Simulation summary

According to r2SCAN+D3(BJ), C10H10O4Se2 in #2 has an atomic volume of 10.2 Å^3/atom. At the rev-vdW-DF2 level, In3GaTeSe3 in Pm (Pm order with 33% unlike pairs) shows an atomic volume of 30.1 Å^3/atom. At the PET-OMat-S (machine-learned potential) level, TaMoRh8 in #65 (biaxial ε_∥ = +1%, (001) plane) shows an atomic volume of 14.7 Å^3/atom. According to DFT (PBEsol), CuAuInAlTe4 in #82 (biaxial ε_∥ = -1.6%, (110) plane) has an atomic volume of 29.0 Å^3/atom. According to SevenNet-l3i5+D3(BJ) (machine-learned potential), AlGaTe2 in Cm (+1.5% biaxial strain in the (001) plane) has an atomic volume of 31.1 Å^3/atom. According to PET-OMAD-S (machine-learned potential), Mg2ZnAs2 in Ibam (+1.5% uniaxial strain along [001]) has an atomic volume of 19.5 Å^3/atom. According to HSE06 hybrid DFT, Zr2B3 in #63 (ε_[001] = -1%, uniaxial) has an atomic volume of 11.4 Å^3/atom. At the DFT (PBEsol) level, CoIrGeSi3 in #160 shows an atomic volume of 14.3 Å^3/atom. According to DFT (PBEsol), K2CdGeTe4 in #121 has an atomic volume of 31.9 Å^3/atom. According to MACE-MPA-0 (machine-learned potential), MgIn5O8 in #216 has an atomic volume of 13.9 Å^3/atom. At the DFT (PBEsol) level, Rb2Au6SnSi in #160 shows an atomic volume of 25.0 Å^3/atom. According to r2SCAN+D3(BJ), Sc2GeCl2 in R-3m has an atomic volume of 22.3 Å^3/atom. According to DFT-LDA, AsSeCl in #11 has an atomic volume of 22.7 Å^3/atom. At the HSE06 hybrid DFT level, Mg3WN4 in #12 (biaxial ε_∥ = -0.5%, (001) plane) shows an atomic volume of 12.0 Å^3/atom. At the DFT (PBEsol) level, InGa2AlP4 in #111 shows an atomic volume of 21.4 Å^3/atom. At the SevenNet-l3i5 (machine-learned potential) level, Li2NbVS4 in #187 shows an atomic volume of 15.3 Å^3/atom. At the rev-vdW-DF2 level, PAt3 in #148 (biaxial ε_∥ = -0.75%, (0001) plane) shows an atomic volume of 37.2 Å^3/atom. According to DFT (PBEsol), Ga5AlN2Sb4 in C2 has an atomic volume of 21.0 Å^3/atom. At the optPBE-vdW level, Mg2GaO4 in I4/mmm shows an atomic volume of 11.1 Å^3/atom. According to HSE06 hybrid DFT, LaPtSbO6 in #149 has an atomic volume of 13.8 Å^3/atom. According to SevenNet-0 (machine-learned potential), Sc6Sn2C in #164 has an atomic volume of 20.5 Å^3/atom. According to r2SCAN meta-GGA, β-MoSi2 in P6222 (+1.5% uniaxial strain along [0001]) has an atomic volume of 13.4 Å^3/atom. Measurements on unstrained MoSi2 (I4/mmm) find a volume of 13.42 Å³/atom (diffraction). At the DFT-LDA level, As4S3 in R-3m (remark: doubtful: it relaxed to a cell whose proportions differ from the given one's by over 8%) shows an atomic volume of 19.8 Å^3/atom. As measured, As4S3 (Pnma) has a volume of 26.08 Å³/atom (diffraction). According to DFT (PBEsol), NbTa2W8 in #12 has an atomic volume of 16.1 Å^3/atom.